Computed values

Q: What does PBEsol give for tetragonal NbPt$_5$Pd$_2$ (I4/mmm)?
A: The electronic density of states near the Fermi level (within about 0.4 eV) is 0.867 states/eV per atom.

Task: estimate the r²SCAN+D3(BJ)-ATM result for B2 ScZn (Pm$\bar{3}$m).
Answer: formation energy -0.43 eV atom⁻¹
In experiments on it, the formation enthalpy is -83 kJ/mol (298 K, high-temperature direct synthesis calorimetry).